DFT results

| crystal | symmetry | case | functional | remark | enthalpy of formation [eV/atom] | lab value |
|---|---|---|---|---|---|---|
| Ge3N4 | I-43d | - | revPBE+D3(BJ) | - | -0.1 | Ge3N4 (phase not stated): formation enthalpy = -68.2 kJ/mol (298 K) |
| CsPbCl2Br perovskite | P4/mmm | - | GGA-PBEsol | - | -1.5 | - |
| Bi3Sb5 | R3m | - | MACE-MPA-0 (machine-learned potential) | - | 0.0 | - |
| TaNbC2 | Imma | - | SevenNet-0 (machine-learned potential) | - | -0.6 | - |
| InB2P3 | Fmm2 | - | rev-vdW-DF2 | - | 0.2 | - |
| ordered Ge0.25Si0.75C | Cm | - | r²SCAN | - | 0.7 | - |
| YGaAlN3 | P3m1 | - | GGA-PBE | - | -0.8 | - |
| TaW3Se5Te3 | Pm | - | revTPSS | doubtful: it includes the strain energy of another functional's geometry | -0.4 | - |
| Pb3P2As4I4 | P3m1 | - | GGA-PBEsol | doubtful: it includes the strain energy of another functional's geometry | 0.2 | - |
| Li2BiNbO6 | R3 | - | MACE-MPA-0 (machine-learned potential) | - | -2.0 | - |
| CdSb | Pmmm | - | PET-OMat-S (machine-learned potential) | doubtful: it relaxed to a cell whose proportions differ from the given one's by over 8% | 0.1 | CdSb (Pbca): formation enthalpy = -14.39 kJ/mol |
| ordered Hf0.5Ti0.5O2 | P-4m2 | - | GGA-PBE | - | -3.1 | HfTiO4 (orthorhombic alpha-PbO2 type, disordered, Pbcn): formation enthalpy = -2034 kJ/mol (powder, 298 K, oxide-melt solution calorimetry with tabulated oxide enthalpies) |
| ordered PtS1.4Se0.6 | P3m1 | P3m1 ordering, 30% unlike pairs | rev-vdW-DF2 | - | -0.4 | - |
| B3P2Sb | Imm2 | - | PBE+D3(BJ) | - | -0.1 | - |
| Mg3Hg5S7Se | P3m1 | - | LAK | doubtful: it includes the strain energy of another functional's geometry | -0.6 | - |
| Au3Pd | Pmmn | - | LAK | doubtful: it includes the strain energy of another functional's geometry | 0.0 | Au3Pd (alloy, Fm-3m): formation enthalpy = -32 kJ/mol (298 K, direct reaction calorimetry) |
| In4PAsSb2 | P3m1 | - | DFT-LDA | - | -0.1 | - |
| MnFe2Ni9 | P4/mmm | - | MS2 | doubtful: it includes the strain energy of another functional's geometry | -0.1 | - |
| Cs2ClBr | P4/mmm | - | revPBE | doubtful: it includes the strain energy of another functional's geometry | -1.8 | - |
| MgHgSeTe | Pmm2 | - | GGA-PBE | - | -0.6 | - |
| TiTaCN | P4/mmm | - | PET-MAD-S 1.6 (machine-learned potential) | - | -1.3 | - |
| InGaAsBi | Cm | - | WC | doubtful: it includes the strain energy of another functional's geometry | -0.1 | - |
| TlRbSn2I6 | P4/mmm | - | PBE+D3(BJ) | - | -1.0 | - |
| ZrSeTe | - | 2D form | DFT-LDA | doubtful: it includes the strain energy of another functional's geometry | -1.0 | - |